DFT results

crystal	space group	case	functional	remark	result	measured
Ga₂In₂Se₃Te	R3m, rhombohedral	-	SevenNet-l3i5+D3(BJ) (machine-learned potential)	-	Hill shear modulus 11.23 GPa; Young's modulus (Voigt–Reuss–Hill average) 29.52 GPa; elastic stiffness coefficient c11 61.58 GPa; elastic stiffness coefficient c12 30.13 GPa; elastic stiffness coefficient c13 12.16 GPa; elastic stiffness coefficient c33 30.37 GPa	-
PbCs₂ClI₄Br	I4mm, tetragonal	-	BLYP	doubtful: it includes the strain energy of another functional's geometry	ΔH_mix relative to Cs₂PbClBr₅ (I4mm) and Cs₂PbClI₅ (I4mm) 1.403 meV per atom	-
GaInTiY	F4̄3m, cubic	on the lattice of YScInGa	r²SCAN+D3(BJ)	-	average DOS within approximately ±0.2 eV of the Fermi level 0.616 states/eV per atom; mean Fermi speed 4.428 10⁵ m/s; spin polarization near the Fermi level 30.93 %; maximum atom-resolved spin moment 1.559 μ_B	-
ScAlN2	R-3m	-0.8% uniaxial strain along [11-20]	optB88-vdW	-	cell volume per atom 9.9 Å^3/atom	-
CdZr₄Sc	Cmmm, orthorhombic	on the lattice of ScZr4In	DFT-r2SCAN	without LO-TO splitting	ω_max(Γ) 196 1/cm	-
TiCdN₂	R3̄m, rhombohedral	-	DFT (LDA)	-	elastic stiffness coefficient c33 360.3 GPa; elastic stiffness coefficient c44 32.98 GPa; isotropic Poisson ratio (VRH) 0.346	-
Ga₅InSb₆	P3m1, trigonal	-1% biaxial strain in the (10-10) plane	HSE12s	-	calculated VBM–CBM gap 0.37 eV	-
GaAlY₄N₆	C2/m, monoclinic	-	r²SCAN+D3(BJ)	-	cell volume per atom 12.8 Å^3/atom	-
Na3Ag3SbAs	R3m	-	DFT-HSE06	-	cell volume per atom 25.2 Å^3/atom	-
Bi₄Ga₄CdO	R3m, rhombohedral	-	DFT-r2SCAN	-	frequency of the lowest Γ-point optical mode (negative values denote imaginary frequencies) -56.66 1/cm	-
SnRh₃	Pm3̄m, cubic	-	DFT-r2SCAN	-	ρ 11.75 g cm⁻³; average nearest-neighbour interatomic distance 2.774 angstrom; lattice parameter along the a axis 3.923 angstrom; mean distance between the rhodium site and the 12 closest atoms 2.774 angstrom	-
wurtzite BAs	P63mc	-	DFT-PBEsol	-	static refractive index n(0) averaged over directions 3.117; optical birefringence (extraordinary minus ordinary) 0.101	BAs (F-43m): refractive index = 3.04 (at 908 nm, Fabry-Perot interference)